DFT results

At the r²SCAN level, GaAlAsSb (R3m) (+4.5% shear strain between [11-20] and [0001]) (remark: without LO-TO splitting) shows a top zone-centre optical mode of 364 1/cm.
At the r²SCAN level, YLuInF7 (Amm2) (remark: without LO-TO splitting) shows a top zone-centre optical mode of 518 1/cm.
According to PET-MAD-S 1.6 (machine-learned potential), CsBrF2 (P63/mmc) (remark: without LO-TO splitting) has a top zone-centre optical mode of 491 1/cm.
At the GGA-PBEsol level, 4H-SiC (P63mc) (+3% shear strain between [0001] and [1-100]) (remark: without LO-TO splitting) shows a top zone-centre optical mode of 908 1/cm. In experiments on unstrained SiC (3-layer polytype, F-43m), the highest zone-centre phonon is 795 cm⁻¹ (Raman).
According to r²SCAN, GePb2Si2C4Sn (P1) (-1% uniaxial strain along [001]) (remark: without LO-TO splitting) has a top zone-centre optical mode of 743 1/cm.
According to GGA-PBEsol, MgGdPtGe2 (I-4m2) (remark: without LO-TO splitting) has a top zone-centre optical mode of 310 1/cm.
At the GGA-PBEsol level, HfFeIrZn (F-43m) (remark: without LO-TO splitting) shows a top zone-centre optical mode of 202 1/cm.
At the GGA-PBEsol level, WC₂ (R-3m) (remark: without LO-TO splitting) shows a top zone-centre optical mode of 876 1/cm.